Calculated properties

1. W2S3Te in P3m1: PET-OMat-S+D3(BJ) (machine-learned potential) cell volume per atom 19.1 Å³/atom
2. FeNiP in P-62m, hexagonal: r2SCAN+rVV10 cell volume per atom 11.0 Å³/atom
3. CaRuPtSi2 in I-4m2, tetragonal: LDA cell volume per atom 16.3 Å³/atom
4. In2Ga2S5Se in C2, monoclinic, -1.5% strain applied along the [100] axis: MACE-MPA-0 (machine-learned potential) cell volume per atom 21.2 Å³/atom
5. CaHf2Pt3 in P4/mmm, tetragonal: AM05 cell volume per atom 19.3 Å³/atom
6. PtGa in Pm-3m, cubic: HSE06 cell volume per atom 14.9 Å³/atom
7. ScGa3Se2Te4 in R3m, rhombohedral: rVV10 cell volume per atom 27.1 Å³/atom
8. FeNiPd7 in Fmm2, orthorhombic: HSE06 cell volume per atom 14.4 Å³/atom
9. ordered In0.5Ga0.5Sb in P-4m2, tetragonal, 4/4 SL: PBEsol cell volume per atom 31.6 Å³/atom
10. LaZrPd2Ge2 in P-3m1, trigonal: optPBE-vdW cell volume per atom 20.5 Å³/atom
11. SrTaO3 in P4/mbm, tetragonal: LDA cell volume per atom 12.6 Å³/atom
12. Ag2Al2TeSe3 in C2, monoclinic: r2SCAN cell volume per atom 26.1 Å³/atom
13. TiNiSi4 in R-3m, rhombohedral, -0.75% strain applied along the [11-20] axis: r2SCAN cell volume per atom 14.6 Å³/atom
14. NaBrF2 in P63/mmc, hexagonal, at 4 gigapascals: r2SCAN cell volume per atom 16.3 Å³/atom
15. half-Heusler HfPtGe, at 10 gigapascals: PET-OMat-S (machine-learned potential) cell volume per atom 18.5 Å³/atom
16. Y3GaO6 in Cmc21, at 8 GPa: r2SCAN+D3(BJ)+SOC cell volume per atom 12.5 Å³/atom
17. orthorhombic PdSi, under biaxial strain of -3.6% in the (100) plane: HSE03 cell volume per atom 14.2 Å³/atom [measured: unstrained PdSi (Pnma): volume 14.51 Å³/atom (diffraction)]
18. AuCu4 in I4/m: HSE06 cell volume per atom 13.2 Å³/atom
19. LaMoN3 in Ama2, orthorhombic: r2SCAN cell volume per atom 16.3 Å³/atom
20. CsRbTl2Hg2S4 in P2, monoclinic: r2SCAN cell volume per atom 35.2 Å³/atom
21. Fr6Te2SeS in P3: r2SCAN cell volume per atom 50.5 Å³/atom
22. Pd2PtSn in P4/mmm, tetragonal, under biaxial strain of -4.5% in the (001) plane: MACE-MPA-0 (machine-learned potential) cell volume per atom 16.1 Å³/atom
23. In4Sb3Se in Pmm2, orthorhombic: r2SCAN+SOC cell volume per atom 27.8 Å³/atom
24. Zr6Cr3Ir2Pt in Cmmm, orthorhombic: PBEsol (remark: doubtful: it relaxed to a cell whose proportions differ from the given one's by over 8%) cell volume per atom 17.0 Å³/atom